First-principles data

With LDA, we obtain for SiC (space group R-3m) a volume of 10.8 A^3/atom. In experiments on SiC (R3m), the volume is 10.35 Å³/atom (diffraction).
With LDA, we obtain for ordered Ga0.5Al0.5N (space group P3m1) (+2% biaxial strain in the (0001) plane) a hole effective mass (harmonic mean over directions) of 0.737 m0.
With PBE+D4, we obtain for ordered Hg0.5Zn0.5Te (space group P-4m2) (-1.5% uniaxial strain along [110]) a strain energy of 0.604 meV atom⁻¹ and a uniaxial stress (+ tensile, − compressive) of -0.390 GPa.
Calculations on Fe7Mn (space group Cmmm) (+0.5% biaxial strain in the (010) plane) with SevenNet-l3i5 (machine-learned potential) yield a volume of 11.4 A^3/atom.
Calculations on GeSi11 (space group P-4m2) (+1.2% biaxial strain in the (001) plane) with LDA yield a volume of 20.0 A^3/atom.
With r2SCAN, we obtain for GeO8SnTi2 (space group P3) (at 1.5 GPa) a me* of 1.49 m0.
With GFN1-xTB (tight binding), we obtain for WMo2S4Se2 (space group P3m1) (+1.5% uniaxial strain along [1-100]) (remark: doubtful: it relaxed to a cell whose proportions differ from the given one's by over 8%) a me* of 0.82 m0.
With PBE, we obtain for technetium mononitride (space group P63/mmc) (+1.2% biaxial strain in the (0001) plane) a volume of 9.8 A^3/atom.
Calculations on CuBiOTe (space group P4/nmm) (+2% biaxial strain in the (100) plane, other dimensions held) with optB88-vdW (remark: doubtful) yield a mean density of states in a window of roughly ±0.2 eV centred on EF of 0.116 states/eV per atom.
Calculations on BaK2MgO8P2 (space group P-3m1) (-1% biaxial strain in the (0001) plane) with HSE06@PBE yield a computed Eg of 7.42 eV.
With LDA, we obtain for Si5Ge7 (space group P3) an elastic tensor component C44 of 47.77 GPa.
Calculations on cubic hafnium dioxide with PBE yield a unit-cell parameter a of 5.079 Å, a mass density of 10.67 g/cc, an average nearest-neighbor distance of 2.199 Å and a minimum distance from Hf to any other atom of 2.199 Å. Experimentally, it has a = 5.115 Å (fluorite) and a density of 10.3 g/cm³ (fluorite, high-temperature phase).
Calculations on ordered Ta0.5Nb0.5N (space group P3m1) with PBE yield a unit-cell parameter a of 3.131 Å, a c-axis lattice parameter of 15.27 Å, a mass density of 11.60 g/cc and an average nearest-neighbor distance of 2.198 Å.
With PBE+D3(BJ), we obtain for wurtzite cuprous bromide a G_VRH of 9.96 GPa, an isotropic Young's modulus in the Voigt–Reuss–Hill (VRH) scheme of 28.04 GPa, an elastic tensor component C11 of 62.70 GPa, an elastic tensor component C12 of 44.92 GPa and an elastic tensor component C13 of 41.15 GPa.
Calculations on LiNbO3-type zinc metastannate (space group R3c) (+2% uniaxial strain along [11-20]) with MACE-MPA-0 (machine-learned potential) yield a volume of 11.8 A^3/atom.
With PBEsol, we obtain for Sn2GeSiO8 (space group Cmm2) (-1.2% biaxial strain in the (010) plane) a unit-cell parameter a of 6.330 Å, a b of 6.452 Å, a c-axis lattice parameter of 5.955 Å, a mass density of 6.364 g/cc, an average nearest-neighbor distance of 1.863 Å and a distance from silicon to the closest atom in its first coordination shell of 1.781 Å.
With r2SCAN, we obtain for a sheet of NbS2 a mean density of states in a window of roughly ±0.2 eV centred on EF of 0.885 states/eV per atom.
With PBEsol, we obtain for ordered MgSe0.25Te0.75 (space group R3m) a me* of 0.19 m0.
Calculations on cupric iodide (space group P4/mmm) with LDA yield a mean Fermi velocity ⟨vF⟩ of 5.566 10⁵ m/s.
With LDA, we obtain for InMn2O6Sc (space group P-3m1) (no spin) (remark: doubtful: it includes the strain energy of another functional's geometry) an energy difference ΔE with respect to the ferromagnetically initialised state of 577.5 meV per Mn atom.
Calculations on θ-Al2O3 (space group C2/m) (-2.4% uniaxial strain along [001]) with PBEsol yield a strain energy of 5.139 meV atom⁻¹ and a uniaxial stress (+ tensile, − compressive) of -7.067 GPa.
With PBE+D4, we obtain for CdO3Zn2 (space group Imm2) (-0.75% biaxial strain in the (100) plane) a volume of 13.4 A^3/atom.
With PBEsol, we obtain for InN4Sc2Y (space group R-3m) (+1% biaxial strain in the (10-10) plane) a volume of 12.5 A^3/atom.
With PBEsol, we obtain for rutile nickel difluoride (remark: doubtful) a hole effective mass (harmonic mean over directions) of 6.527 m0.
Calculations on Mg3O5Sn2 (space group I4/mmm) with PBEsol+U yield a volume of 13.8 A^3/atom.
With PBE, we obtain for Hf3N6Nb2Zr (space group P3m1) (-1% biaxial strain in the (0001) plane) a (0001) out-of-plane strain of 0.904 %.
With PBEsol, we obtain for CsCaI2Br (space group Pmmm) (+2% biaxial strain in the (001) plane) a computed Eg of 3.42 eV.
With PBEsol, we obtain for N6Ti5Zr (space group C2/m) (+0.5% uniaxial strain along [100]) a volume of 9.8 A^3/atom.
Calculations on C15 CaPt2 (space group Fd-3m) (at 1.5 GPa) with SevenNet-l3i5 (machine-learned potential) yield a volume of 19.0 A^3/atom.
Calculations on strontium stannate (space group P4/mbm) (-2.25% biaxial strain in the (001) plane, other dimensions held) with PBE yield a me* of 0.28 m0.
With PBEsol, we obtain for a nanosheet of HfNbS4 (+2.4% uniaxial strain along a shortest lattice vector) a lateral strain ε_lat (in-plane) of -0.469 %.
With PBE, we obtain for chalcopyrite copper gallium selenide (+1.5% biaxial strain in the (001) plane) a strain energy of 2.370 meV atom⁻¹ and an average in-plane stress (σxx + σyy)/2 (tensile > 0) of 1.109 GPa.